Calculated properties

## Cr2RuS5 in No. 2
r²SCAN+rVV10 results
average volume per atom: 16.0 Å3/atom

## W2FeSn in No. 115
r2SCAN results
average volume per atom: 18.0 Å3/atom

## arsenic pentafluoride (AsF5) in No. 155
r²SCAN+rVV10 results
average volume per atom: 14.8 Å3/atom
expt.: AsF5 (P63/mmc): volume 15.42 Å³/atom (diffraction)

## CaHf5Pd in P4/nmm
r2SCAN results
average volume per atom: 23.1 Å3/atom